Calculated properties

* Al3B3N4As2 [P3m1, #156]: r2SCAN+rVV10 V/N 11.3 A^3/atom
* wurtzite MgSe [P63mc], -2.25% uniaxial strain along [11-20]: PBEsol orientationally averaged effective hole mass (harmonic average) 0.633 m₀, strain energy per atom 1.795 meV per atom, uniaxial stress (+ tensile, − compressive) -0.975 GPa
* Mo2Co2Al [Immm, #71]: SevenNet-0 (machine-learned potential) E_form -0.09 eV atom⁻¹
* C5H8NO3PS [P21/c, #14]: rVV10 (remark: doubtful) orientationally averaged effective hole mass (harmonic average) 5.112 m₀
* ZrNb2Si2C5 [P3m1, #156], P3m1-type order, 30% pairs of dissimilar atoms: r2SCAN computed band gap Eg 0.00 eV
* C10H8N2 [P21/c, #14], +2% [001] uniaxial strain: r2SCAN+D3(BJ) (remark: doubtful) orientationally averaged effective hole mass (harmonic average) 3.626 m₀
* Fe2PtAl3 [P4/mmm, #123]: LAK net spin moment 0.62 Bohr magnetons per atom
* C5H5Cl3GaN [P21/c, #14]: HSE06+D3(BJ) computed band gap Eg 5.34 eV
* CoWO3F2 [Cmcm, #63]: PBE+U highest spin magnetic moment among all atomic sites 2.780 Bohr magnetons
* Ta4FeCu3 [P4/mmm, #123]: PBEsol lowest ω_opt(Γ) (< 0 if imaginary) 57.69 cm^-1
* antifluorite lithium telluride [Fm-3m, #225]: r2SCAN V/N 23.3 A^3/atom [experiment: volume 22.93 Å³/atom (diffraction)]
* La4PdCuZn2 [P-6m2, #187]: r2SCAN+D3(BJ) E_form -0.32 eV atom⁻¹